Calculated properties

With r2SCAN+rVV10, we obtain for Cd3PCl3 (space group P-3m1) an E$_{f}$ of -0.97 eV atom⁻¹.

With r2SCAN, we obtain for TiMo$_{3}$B$_{4}$ (space group #38) an E$_{f}$ of -0.69 eV atom⁻¹.

Calculations on NaTa$_{2}$N$_{3}$ (space group #164) with r2SCAN yield an E$_{f}$ of -1.10 eV atom⁻¹.

With r2SCAN, we obtain for alpha-LiGaO2 (space group R-3m) an E$_{f}$ of -2.17 eV atom⁻¹.

Calculations on Ba24Mn7GeO40 (space group I-4m2) with r2SCAN+U yield an E$_{f}$ of -2.66 eV atom⁻¹.

Calculations on Zn$_{5}$Te$_{4}$S (space group #44) with HSE06 yield an E$_{f}$ of -0.66 eV atom⁻¹.

Calculations on Sc$_{4}$Mg$_{3}$Fe (space group #123) with r2SCAN yield an E$_{f}$ of -0.03 eV atom⁻¹.

Calculations on BaY$_{2}$MgO$_{5}$ (space group #62) with r2SCAN+rVV10 yield an E$_{f}$ of -3.50 eV atom⁻¹.

With r2SCAN, we obtain for NaB$_{6}$ (space group #221) an E$_{f}$ of -0.06 eV atom⁻¹.

With r2SCAN, we obtain for spinel Lu$_{2}$CdSe$_{4}$ an E$_{f}$ of -1.72 eV atom⁻¹.

Calculations on AuAsTe (space group C2/m) with r2SCAN+rVV10 yield an E$_{f}$ of 0.01 eV atom⁻¹.

With r2SCAN+U, we obtain for O3-Na$_{3}$Ni$_{2}$SbO$_{6}$ an E$_{f}$ of -1.73 eV atom⁻¹.

With r2SCAN+rVV10, we obtain for Li$_{2}$PbI$_{4}$ (space group #65) an E$_{f}$ of -1.07 eV atom⁻¹.

With r2SCANh, we obtain for Ga$_{24}$Ge$_{5}$SiO$_{48}$ (space group #10) an E$_{f}$ of -2.08 eV atom⁻¹.

With r2SCAN, we obtain for ScHf$_{5}$Si$_{4}$ (space group #83) an E$_{f}$ of -0.81 eV atom⁻¹.

With r2SCAN+U, we obtain for KFeMo2O8 (space group P-3m1) an E$_{f}$ of -1.98 eV atom⁻¹.

Calculations on Li3Sc5Te8 (space group R-3m) with r2SCAN yield an E$_{f}$ of -1.37 eV atom⁻¹.

Calculations on Mn$_{2}$Ge$_{3}$O$_{8}$ (space group #12) with r2SCAN+U yield an E$_{f}$ of -1.97 eV atom⁻¹.

With r2SCAN, we obtain for HfTaCO (space group #11) (treated as non-magnetic) an E$_{f}$ of -1.54 eV atom⁻¹.

Calculations on orthorhombic indium(III) tungstate with HSE06 yield an E$_{f}$ of -2.02 eV atom⁻¹.

With HSE06, we obtain for ramsdellite-type titanium(IV) oxide an E$_{f}$ of -3.15 eV atom⁻¹. Experimentally, TiO2 (rutile, P42/mnm) has a formation enthalpy of -225 kcal/mol (298 K).

With r2SCAN+rVV10, we obtain for 1T-moly disulfide an E$_{f}$ of -0.71 eV atom⁻¹. When MoS2 (P63/mmc) is measured, the formation enthalpy is -276 kJ/mol, or -0.952 eV per atom.

Calculations on Chevrel phase ErMo$_{6}$S$_{8}$ with r2SCAN yield an E$_{f}$ of -1.06 eV atom⁻¹.

Calculations on Rb3Ca2F7 (space group P42/mnm) with r2SCAN yield an E$_{f}$ of -3.58 eV atom⁻¹.

Calculations on HgBeS$_{2}$ (space group #122) with r2SCAN yield an E$_{f}$ of -0.69 eV atom⁻¹.

Calculations on La$_{2}$BeGa$_{2}$O$_{7}$ (space group #113) with HSE06 yield an E$_{f}$ of -2.79 eV atom⁻¹.

Calculations on V$_{5}$Mo$_{4}$Al (space group #12) with r2SCAN+rVV10 yield an E$_{f}$ of -0.12 eV atom⁻¹.

With r2SCAN+rVV10, we obtain for Ge$_{2}$TeSe (space group #6) an E$_{f}$ of -0.10 eV atom⁻¹.

With r2SCAN, we obtain for CaAl$_{28}$O$_{42}$ (space group #148) (treated as non-magnetic) an E$_{f}$ of -3.10 eV atom⁻¹.

With B3LYP, we obtain for La$_{16}$Bi$_{16}$O$_{47}$S (space group #1) an E$_{f}$ of -2.41 eV atom⁻¹.

With HSE06, we obtain for CaGeN (space group #129) an E$_{f}$ of -0.62 eV atom⁻¹.

With r2SCAN+U, we obtain for CoSnF6 (space group R-3) an E$_{f}$ of -2.61 eV atom⁻¹.